Simulation summary

Compound, Symmetry, experiment, Functional, Remark, Result
Na2Pt(OH)6, P-3, -, HSE06, -, computed Eg (direct) 4.51 eV
cubic YHO, "F-43m, cubic", -, HSE06, -, computed Eg (direct) 5.46 eV
orthorhombic NaPb2HoO6, "Pmc2_1, orthorhombic", -, r2SCAN, 4f levels left out, computed Eg (direct) 1.15 eV
ZrBr2, P63/mmc, ZrBr2 (phase not stated): density = 5 g/cm³, HSE06+D3, -, computed Eg (direct) 1.90 eV; computed band gap in the presence of spin-orbit coupling 1.00 eV; volumetric mass density 5.94 g/cc; decomposition energy ΔEd (compound minus competing phases) -88 meV/atom
triclinic PmCd2F7, "P-1, triclinic", -, HSE06, 4f levels left out, computed Eg (direct) 5.65 eV; computed band gap in the presence of spin-orbit coupling 5.57 eV
orthorhombic Cd2BeSe3, "Cmc2_1, orthorhombic", -, HSE06, -, computed Eg (direct) 2.38 eV
Na3Be2ZnP3, P-62m, -, HSE06, -, computed Eg (direct) 1.37 eV
CoSnIrTe2S, P21, -, HSE06, -, computed Eg (direct) 1.07 eV
TiB3O6, P63/m, -, HSE06, -, computed Eg (direct) 2.98 eV
monoclinic Ca4GeI4, "C2/m, monoclinic", -, HSE06, -, computed Eg (direct) 1.20 eV
monoclinic CaMg2F6, "C2/m, monoclinic", -, r²SCAN0, -, computed Eg (direct) 10.71 eV; volumetric mass density 2.91 g/cc; decomposition energy ΔEd (compound minus competing phases) 39 meV/atom
rhombohedral PbTiO3, "R-3, rhombohedral", -, HSE06, -, computed Eg (direct) 3.79 eV; computed band gap in the presence of spin-orbit coupling 3.06 eV
hexagonal ordered InSe0.5S0.5, "P6_3mc, hexagonal", -, HSE06, -, computed Eg (direct) 1.43 eV; computed band gap in the presence of spin-orbit coupling 1.41 eV
La3Al5O12 garnet, -, -, HSE06, -, computed Eg (direct) 5.24 eV; computed band gap in the presence of spin-orbit coupling 5.23 eV; volumetric mass density 5.21 g/cc; decomposition energy ΔEd (compound minus competing phases) 55 meV/atom
Li2ZnFe2(AsO3)2(OH)2, C2/m, -, r²SCAN+U, -, computed Eg (direct) 2.91 eV
cubic Li2S, -, -, HSE06, -, computed Eg (direct) 5.35 eV
hexagonal BN, "P6_3mc, hexagonal", "BN (hexagonal (h-BN), P63/mmc): smallest direct gap = 6.45 eV (film, doped, 300 K, photocurrent excitation spectroscopy); BN (phase not stated): density = 2.3 g/cm³ (pyrolytic)", HSE06, -, computed Eg (direct) 9.31 eV; volumetric mass density 3.54 g/cc
tetragonal scheelite BiVO4, -, -, HSE06, -, computed Eg (direct) 3.33 eV
monoclinic Y2Be2FeSi2O10, "P2_1/c, monoclinic", "density = 4.44 g/cm³ (gadolinite, calculated from X-ray cell)", HSE06, -, computed Eg (direct) 4.07 eV; volumetric mass density 4.40 g/cc; decomposition energy ΔEd (compound minus competing phases) -23 meV/atom
rhombohedral CaHgO2, "R-3m, rhombohedral", -, HSE06, -, computed Eg (direct) 4.25 eV
tetragonal K2PdSi5S12, "I4/mcm, tetragonal", -, HSE06, -, computed Eg (direct) 3.16 eV
rhombohedral YAl(BO3)2, "R-3, rhombohedral", -, HSE06, -, computed Eg (direct) 7.51 eV; computed band gap in the presence of spin-orbit coupling 7.41 eV; volumetric mass density 3.99 g/cc; decomposition energy ΔEd (compound minus competing phases) 20 meV/atom
monoclinic NaBa4Lu3H6O6, "P2_1/c, monoclinic", -, HSEsol, -, computed Eg (direct) 4.12 eV; volumetric mass density 6.28 g/cc; decomposition energy ΔEd (compound minus competing phases) 38 meV/atom
triclinic Mg3SiO4F2, "P-1, triclinic", "Mg3SiO4F2 (norbergite, Pnma): density = 3.194 g/cm³ (298 K, X-ray diffraction)", HSE06, -, computed Eg (direct) 6.99 eV; volumetric mass density 3.32 g/cc
monoclinic In2Ga4SeS5, "Cc, monoclinic", -, HSE06, -, computed Eg (direct) 2.21 eV; computed band gap in the presence of spin-orbit coupling 2.20 eV
trigonal Ba2Zn7(AsO4)6, "P-3, trigonal", -, r2SCAN, -, computed Eg (direct) 3.31 eV
monoclinic Rb2GdScO4, "Pc, monoclinic", -, HSE06, -, computed Eg (direct) 4.54 eV; computed band gap in the presence of spin-orbit coupling 4.48 eV
monoclinic Ge2B2O5, "C2/c, monoclinic", -, HSE06, -, computed Eg (direct) 4.67 eV; computed band gap in the presence of spin-orbit coupling 4.44 eV; volumetric mass density 2.57 g/cc; decomposition energy ΔEd (compound minus competing phases) 92 meV/atom
hexagonal ordered Ba2PtHf0.5Ti0.5O6, "P6_3mc, hexagonal", -, HSE06, -, computed Eg (direct) 3.88 eV; computed band gap in the presence of spin-orbit coupling 3.66 eV
monoclinic ordered TbGa0.5Al0.5O3, "P2_1/c, monoclinic", -, HSE06, 4f levels left out, computed Eg (direct) 6.86 eV
β-HfB2O5, -, -, PBE0, -, computed Eg (direct) 7.20 eV; computed band gap in the presence of spin-orbit coupling 7.07 eV; volumetric mass density 6.87 g/cc; decomposition energy ΔEd (compound minus competing phases) -21 meV/atom
hexagonal BaCa2H6, "P-62m, hexagonal", -, HSE06, -, computed Eg (direct) 4.11 eV; computed band gap in the presence of spin-orbit coupling 3.88 eV